{"formula": "RuCu", "sg": "P-6m2, no. 187", "xc": "DFT-r2SCAN", "DOS within ~0.2 eV of E_F [states/eV per atom]": 1.190, "mean Fermi velocity ⟨v_F⟩ [10⁵ m/s]": 3.773}
{"formula": "Heusler ZrCu2In", "xc": "DFT (LDA)", "DOS within ~0.2 eV of E_F [states/eV per atom]": 0.318, "mean Fermi velocity ⟨v_F⟩ [10⁵ m/s]": 7.067}
{"formula": "WAlN2", "sg": "P3m1", "xc": "DFT-PBE", "DOS within ~0.2 eV of E_F [states/eV per atom]": 0.670, "mean Fermi velocity ⟨v_F⟩ [10⁵ m/s]": 2.409}
{"formula": "AlB2-type ZrB2", "sg": "P6/mmm", "case": "+1.6% uniaxial strain along [11-20], other dimensions held", "xc": "DFT-PBEsol", "DOS within ~0.2 eV of E_F [states/eV per atom]": 0.101, "isotropically averaged Drude plasma energy [eV]": 4.314, "orientation-averaged ρλ product [10⁻¹⁶ Ω m²]": 23.78, "E_strained − E_unstrained [meV per atom]": 4.613, "σ_uniaxial (tensile > 0) [GPa]": 8.979}
{"formula": "NiRuAl2", "sg": "P4/mmm", "xc": "PBE+SOC", "DOS within ~0.2 eV of E_F [states/eV per atom]": 0.350, "mean Fermi velocity ⟨v_F⟩ [10⁵ m/s]": 5.296}
{"formula": "HfNbN", "sg": "P4/nmm, no. 129", "xc": "DFT-PBEsol", "DOS within ~0.2 eV of E_F [states/eV per atom]": 0.471, "arithmetic mean of the Voigt and Reuss shear moduli [GPa]": 112.3, "VRH-averaged elastic modulus E [GPa]": 288.8, "C11 [GPa]": 341.0, "C12 [GPa]": 166.8, "C13 [GPa]": 146.5}
{"formula": "rock salt hafnium nitride", "sg": "Fm-3m, no. 225", "xc": "DFT (LDA)", "DOS within ~0.2 eV of E_F [states/eV per atom]": 0.293, "mean Fermi velocity ⟨v_F⟩ [10⁵ m/s]": 11.24}
{"formula": "V", "sg": "Im-3m", "case": "at 12 GPa", "experiment": "V (Im-3m) at ambient pressure: plasma energy 5.2 eV", "xc": "DFT-PBEsol", "DOS within ~0.2 eV of E_F [states/eV per atom]": 1.607, "mean Fermi velocity ⟨v_F⟩ [10⁵ m/s]": 4.361, "isotropically averaged Drude plasma energy [eV]": 8.937, "orientation-averaged ρλ product [10⁻¹⁶ Ω m²]": 3.193}
{"formula": "tetragonal lanthanum dicarbide", "xc": "r2SCAN+SOC", "DOS within ~0.2 eV of E_F [states/eV per atom]": 0.327, "mean Fermi velocity ⟨v_F⟩ [10⁵ m/s]": 7.479}
{"formula": "fluorite-type PtGa2", "xc": "DFT (LDA)", "DOS within ~0.2 eV of E_F [states/eV per atom]": 0.376, "mean Fermi velocity ⟨v_F⟩ [10⁵ m/s]": 10.62}
{"formula": "HfV2NbN4", "sg": "P-6m2, no. 187", "xc": "WC", "DOS within ~0.2 eV of E_F [states/eV per atom]": 0.268}
{"formula": "MAX-phase Ti2AlN", "xc": "DFT-PBE", "DOS within ~0.2 eV of E_F [states/eV per atom]": 0.464}
{"formula": "rock salt hafnium carbide", "sg": "Fm-3m, no. 225", "experiment": "shear modulus 179 GPa (rock salt), Young's modulus 424 GPa (rock salt), C11 500 GPa (B1 NaCl, 298 K), C12 114 GPa (B1 NaCl, 298 K), C44 180 GPa (B1 NaCl, 298 K)", "xc": "DFT-PBE", "DOS within ~0.2 eV of E_F [states/eV per atom]": 0.141, "arithmetic mean of the Voigt and Reuss shear moduli [GPa]": 184.7, "VRH-averaged elastic modulus E [GPa]": 440.6, "C11 [GPa]": 510.6, "C12 [GPa]": 103.5, "C44 [GPa]": 173.0}
{"formula": "Ru2PtNi", "sg": "P-6m2, no. 187", "xc": "SCAN", "remark": "doubtful: the average over energy may be far from the value at the Fermi level itself, and can even change the other way", "DOS within ~0.2 eV of E_F [states/eV per atom]": 1.103}
{"formula": "D022 vanadium trialuminide", "sg": "I4/mmm, no. 139", "case": "-1.6% strain applied along the [110] axis", "xc": "DFT-r2SCAN", "remark": "doubtful", "DOS within ~0.2 eV of E_F [states/eV per atom]": 0.154}
{"formula": "CaZn2Sb2", "sg": "P-3m1, no. 164", "xc": "TPSS", "DOS within ~0.2 eV of E_F [states/eV per atom]": 0.035}
{"formula": "AgCNi3", "sg": "Pm-3m, no. 221", "case": "same cell size and shape as MgCNi3", "xc": "DFT-PBE", "DOS within ~0.2 eV of E_F [states/eV per atom]": 1.015, "largest local spin magnetic moment μ_spin [μ_B]": 0.000}
{"formula": "NbTa2", "sg": "P-3m1", "case": "on the lattice of NbMo2", "xc": "DFT-PBEsol", "DOS within ~0.2 eV of E_F [states/eV per atom]": 1.182, "mean Fermi velocity ⟨v_F⟩ [10⁵ m/s]": 4.317, "isotropically averaged Drude plasma energy [eV]": 8.255, "unscreened plasma energy in the basal plane [eV]": 8.290, "Drude plasma energy ħω_p along the c axis [eV]": 8.185, "orientation-averaged ρλ product [10⁻¹⁶ Ω m²]": 4.726}
{"formula": "Ag3Ga", "sg": "P-3m1", "xc": "DFT-PBE", "DOS within ~0.2 eV of E_F [states/eV per atom]": 0.280, "mean Fermi velocity ⟨v_F⟩ [10⁵ m/s]": 10.54}
{"formula": "triniobium aluminide", "sg": "Immm, no. 71", "case": "same cell size and shape as Mo3Al", "xc": "DFT-r2SCAN", "DOS within ~0.2 eV of E_F [states/eV per atom]": 0.923, "mean Fermi velocity ⟨v_F⟩ [10⁵ m/s]": 3.594, "isotropically averaged Drude plasma energy [eV]": 5.173, "orientation-averaged ρλ product [10⁻¹⁶ Ω m²]": 8.144}
{"formula": "face-centered cubic titanium", "case": "at a pressure of 4 GPa", "experiment": "Ti (P63/mmc) at ambient pressure: plasma energy 2.52 eV (Drude fit by eye to infrared optical constants)", "xc": "DFT (LDA)", "DOS within ~0.2 eV of E_F [states/eV per atom]": 1.599, "mean Fermi velocity ⟨v_F⟩ [10⁵ m/s]": 3.743, "isotropically averaged Drude plasma energy [eV]": 6.342, "orientation-averaged ρλ product [10⁻¹⁶ Ω m²]": 4.972}
{"formula": "Cu2Al3", "sg": "P-3m1, no. 164", "case": "biaxial ε_∥ = -1%, (0001) plane", "xc": "DFT-r2SCAN", "DOS within ~0.2 eV of E_F [states/eV per atom]": 0.201, "E_strained − E_unstrained [meV per atom]": 2.721, "mean in-plane stress σ_∥ (positive = tensile) [GPa]": -3.055}
{"formula": "W2PdB2", "sg": "Immm, no. 71", "case": "same cell size and shape as W2CoB2", "xc": "DFT-PBEsol", "DOS within ~0.2 eV of E_F [states/eV per atom]": 0.301, "isotropically averaged Drude plasma energy [eV]": 4.314, "orientation-averaged ρλ product [10⁻¹⁶ Ω m²]": 13.99}
{"formula": "B2 MgAg", "experiment": "C11 85.35 GPa (beta', single crystal, 200 K), C12 59.3 GPa (beta', single crystal, 77 K)", "xc": "LAK", "DOS within ~0.2 eV of E_F [states/eV per atom]": 0.278, "mean Fermi velocity ⟨v_F⟩ [10⁵ m/s]": 13.21, "arithmetic mean of the Voigt and Reuss shear moduli [GPa]": 27.87, "VRH-averaged elastic modulus E [GPa]": 72.32, "C11 [GPa]": 74.97, "C12 [GPa]": 51.79}